Computed values

Task: estimate the PBEsol+D3 result for HgAl2S4 (Fd-3m).
Answer: harmonic average of the effective mass of holes over crystal directions 0.287 m_0

Q: What does WC give for ScInAlN3 (P3m1) (under uniaxial strain of +3% in the [0001] direction)?
A: The calculated minimum direct band gap is 1.967 eV.

Task: estimate the PET-OMAD-S (machine-learned potential) result for NbRh (P4/mmm).
Answer: c44 95.50 GPa, ν_VRH 0.345, v_L (polycrystal) 5.480 km s⁻¹, transverse wave speed c_T in a polycrystalline solid 2.667 km s⁻¹ and Debye temperature from elastic constants 359.3 K

Task: estimate the r2SCAN result for HfTaN2 (P-6m2).
Answer: N(E) within ~0.2 eV of E_F 0.316 states/eV per atom, average electron speed at the Fermi level 4.981 10⁵ m/s, intraband plasma frequency ω_p (isotropic average) 4.472 eV, unscreened plasma energy in the basal plane 3.655 eV, ħω_p,c 5.769 eV and orientation-averaged ρλ product 13.46 10⁻¹⁶ Ω m²

Q: What does r²SCAN+rVV10 give for HfSnO4 (I41md)?
A: The harmonic average of the effective mass of holes over crystal directions is 1.719 m_0.

Task: estimate the PBEsol result for In2AlP2Sb (I-4m2).
Answer: calculated band-gap energy 0.4 eV

Q: What does PW91 give for HfWN (P3m1)?
A: The heat of formation is -0.7 eV/atom.

Task: estimate the PBEsol result for D022 TiAl3 (I4/mmm).
Answer: ρλ perpendicular to the c-axis 14.01 10⁻¹⁶ Ω m² and product of resistivity and electron mean free path along the c direction 14.76 10⁻¹⁶ Ω m²

Experimentally, unstrained Mg2Si (Fm-3m) has a shear modulus of 47.6 GPa (Voigt average from measured stiffnesses). Experimentally, unstrained Mg2Si (antifluorite, Fm-3m) has a Young's modulus of 120 GPa.
Q: What does PBEsol give for antifluorite Mg2Si (-2.4% biaxial strain parallel to (001))?
A: The Hill-averaged shear modulus G_H is 50.27 GPa, the VRH-averaged elastic modulus E is 120.0 GPa, the elastic strain energy is 11.25 meV/atom, the ⟨σ_∥⟩ (tension positive) is -3.506 GPa, the v_L (polycrystal) is 7.947 km s⁻¹ and the transverse wave speed c_T in a polycrystalline solid is 4.897 km s⁻¹.

As measured, unstrained AlAs (zinc blende, F-43m) has a highest zone-centre phonon of 363 cm⁻¹ (Raman).
Task: estimate the CHGNet 0.3.0 (machine-learned potential) result for AlAs (+1.5% equibiaxial strain in (110), other strain components zero) (remark: without LO-TO splitting).
Answer: highest Γ-point phonon frequency 234 cm^-1

Q: What does PBEsol give for InBAs2 (R3m) (same cell size and shape as GaBAs2)?
A: The avg. NN distance r_NN is 2.142 Å and the average distance from the In site to its 4 nearest neighbors is 2.444 Å.

In experiments on Zr2N2S (P-3m1) at ambient pressure, a = 3.605, c = 6.412 Å (diffraction).
Task: estimate the PBEsol result for alpha-Zr2N2S (pressurized to 4 GPa).
Answer: cell length a 3.571 Å, lattice parameter c 6.310 Å, density ρ 5.778 g/cm³, avg. NN distance r_NN 2.242 Å, min. Zr–1NN distance 2.110 Å and longest Zr bond length in the first coordination shell 2.161 Å

Q: What does PET-OMAD-S (machine-learned potential) give for BaPd (Cmcm)?
A: The heat of formation is -0.5 eV/atom.

Q: What does AM05 give for BaMg2Sb2 (P-3m1)?
A: The c33 is 69.87 GPa, the c44 is 29.32 GPa, the ν_VRH is 0.232, the v_L (polycrystal) is 4.092 km s⁻¹, the transverse wave speed c_T in a polycrystalline solid is 2.417 km s⁻¹ and the Debye temperature from elastic constants is 251.1 K.

Task: estimate the WC result for Ruddlesden-Popper Ba2SnO4 (I4/mmm).
Answer: conduction-band effective mass 0.38 m_0

Q: What does r2SCAN give for GaBAs2 (R3m)?
A: The calculated band-gap energy is 0.6 eV.

Task: estimate the MS2 result for CsK2P (Fm-3m).
Answer: calculated band-gap energy 1.8 eV

Measurements on unstrained ZnO (zinc blende, F-43m) find a band gap of 3.27 eV.
Task: estimate the PBEsol result for ZnO (F-43m) (+4.5% biaxial strain parallel to (111)).
Answer: calculated band-gap energy 0.4 eV

Q: What does PET-OMAD-S+D3(BJ) (machine-learned potential) give for 2H-SnS2 (P-3m1) (-1.5% biaxial strain parallel to (0001))?
A: The volume per atom is 21 Å³/atom.

Q: What does PBEsol give for L12 Pd3Pt?
A: The Hill-averaged shear modulus G_H is 58.54 GPa, the VRH-averaged elastic modulus E is 161.7 GPa, the frequency of the highest optical mode at Γ in the computed cell is 223.5 cm^-1, the alloy formation energy referenced to the Fm-3m phases of palladium and platinum is -22.41 meV/atom, the ν_VRH is 0.381 and the v_L (polycrystal) is 4.571 km s⁻¹.

Q: What does PBEsol give for NaLaO2 (R-3m)?
A: The Hill-averaged shear modulus G_H is 35.52 GPa, the VRH-averaged elastic modulus E is 91.05 GPa, the c11 is 179.5 GPa, the c12 is 66.10 GPa and the c13 is 31.64 GPa.

Experimentally, Cu (Fm-3m) has a volume of 11.50 Å³/atom (diffraction).
Q: What does PBEsol give for Cu?
A: The volume per atom is 11 Å³/atom.

Q: What does r2SCAN give for HfF2 (I4/mmm)?
A: The ρλ perpendicular to the c-axis is 25.14 10⁻¹⁶ Ω m² and the product of resistivity and electron mean free path along the c direction is 5.243 10⁻¹⁶ Ω m².

When TiS (R-3m) is measured, the volume is 14.86 Å³/atom (diffraction).
Q: What does GFN1-xTB (tight binding) give for TiS (P4/nmm)?
A: The volume per atom is 16 Å³/atom.